Computed values

SCAN predicts that InGa3As2P2 (Pmm2) (remark: doubtful: it includes the strain energy of another functional's geometry) has an E_form of -0.38 eV atom⁻¹.

PET-OMat-S (machine-learned potential) predicts that Al3InN3As (Cm) has an E_form of -0.62 eV atom⁻¹.

RPA@r²SCAN gives Li3SbS4 (I4/mmm) an E_form of -0.91 eV atom⁻¹.

r²SCAN+D3(BJ) predicts that C2H6Hg2O6S2 (C2/c) (remark: doubtful) has a minimum first-shell distance around Hg of 2.227 Å and a largest Hg–ligand distance in the first coordination shell of 2.227 Å.

r²SCAN+rVV10 gives Zr6CO2 (P-31m) an E_form of -1.57 eV atom⁻¹.

r²SCAN+D3(BJ) gives C2N2S3 (Pnma) (remark: doubtful: it relaxed to a cell whose proportions differ from the given one's by over 8%) a cell volume per atom of 18.8 Å3/atom. When C2N2S3 (Pnma) is measured, the volume is 19.37 Å³/atom (diffraction).

r2SCAN predicts that AgAsF4 (Pmn21) (at the lattice parameters of AgSbF4) has an electron band mass of 0.72 m0.

HSE06 gives AlCuSSe (I212121) a largest Cu–ligand distance in the first coordination shell of 2.449 Å.

HSE06 predicts that LaNi2SiN (Cmcm) has a computed band-gap energy of 0.00 eV.

PET-MAD-S 1.6 (machine-learned potential) predicts that Ag3RhBa4 (R-3m) has a cell volume per atom of 31.4 Å3/atom.

r2SCAN gives AlBiF6 (R-3) a cell volume per atom of 13.7 Å3/atom.

PBEsol gives CdHgSSe (P3m1) a lowest zone-centre optic mode frequency (negative when imaginary) of 26.79 cm⁻¹.